| Compound | Space group | Case | observed | Functional | Remark | net spin moment [μB per atom] |
|---|---|---|---|---|---|---|
| Ca<sub>2</sub>VO<sub>3</sub> | Immm | +1.6% strain along the [010] axis, no transverse cell relaxation | - | r2SCAN+D3(BJ) | - | 0.00 |
| Sr2TiRuO6 | I4/m | at 10 GPa | - | TM | - | 0.20 |
| MoVSe4 | P-6m2 | on the lattice of MoVS4 | - | hybrid DFT (HSE06) | - | 0.17 |
| Fe3PdP | Pm-3m | - | - | hybrid DFT (HSE06) | - | 1.84 |
| D019 Fe3Sn | P63/mmc | +3.6% shear strain between [11-20] and [0001] | Fe3Sn (P63/mmc): net moment 1.7 μB/atom (at 2 K, by SQUID magnetometry, on a single crystal) | DFT (LDA) | - | 1.84 |
| ScMnRhPt | F-43m | - | - | DFT (LDA) | - | 1.14 |
| Pt<sub>2</sub>CoIn | P4/mmm | - | - | WC | - | 0.48 |
| Nb<sub>2</sub>MoCo | P4/mmm | [001] axis strained uniaxially by +3.6% | - | DFT (LDA) | - | 0.00 |
| caesium hexafluorocobaltate(IV) | Fm-3m | - | - | DFT (r2SCAN) | doubtful: the run may have ended in a false, metastable or unconverged electronic or spin state | 0.56 |
| manganese(II) metasilicate | R-3 | +1.6% (0001) biaxial strain, out-of-plane dimension fixed | - | OFR2 | - | 0.00 |
| Bi2VO5 | Cmc21 | - | - | DFT (r2SCAN) | - | 0.12 |
| VCo<sub>3</sub>Al<sub>2</sub> | P4/mmm | [001] axis strained uniaxially by +2.4% | - | PBEsol+SOC | - | 0.32 |
| Co<sub>2</sub>PdNi<sub>2</sub> | C2/m | - | - | DFT (r2SCAN) | - | 1.14 |
| LiFeHf<sub>2</sub>O<sub>6</sub> | R3 | same cell size and shape as LiFeTi<sub>2</sub>O<sub>6</sub> | - | vdW-DF-cx+U | - | 0.50 |
| VPbO2 | R-3m | - | - | LDA+U | - | 0.49 |
| DyCoSi<sub>3</sub> | I4mm | same cell size and shape as DyIrSi<sub>3</sub> | - | HSE12s | - | 0.97 |
| Mn<sub>2</sub>FeAl<sub>3</sub> | P4/mmm | [001]–[110] shear strain: +4.5% | - | DFT (r2SCAN) | - | 1.06 |
| W<sub>2</sub>V<sub>2</sub>SSe<sub>7</sub> | P3m1 | - | - | hybrid DFT (HSE06) | - | 0.17 |
| CsFeF<sub>6</sub> | R-3m | same cell size and shape as FrFeF<sub>6</sub> | - | r2SCAN+rVV10 | - | 0.38 |
| MnCo<sub>2</sub>Al | Fm-3m | (111) in-plane biaxial strain of +2.4% | unstrained MnCo2Al (Fm-3m): saturation moment per atom 0.99 μB (polycrystal, 5 K, SQUID magnetometry) | PBEsol+SOC | - | 1.01 |
| hexagonal Au3DyGa2 | P6/mmm, no. 191 | - | - | DFT-PBEsol | - | 0.77 |
| TiPt<sub>2</sub>Se<sub>4</sub>Te<sub>2</sub> | P-3m1 | - | - | r2SCAN+rVV10 | - | 0.03 |
| CsNaMoCl6 | P312 | +1.2% biaxial strain in the (0001) plane | - | DFT-PBEsol | - | 0.22 |
| LaMnCoGe<sub>2</sub> | I-4m2 | - | - | MS-PBEl | - | 0.96 |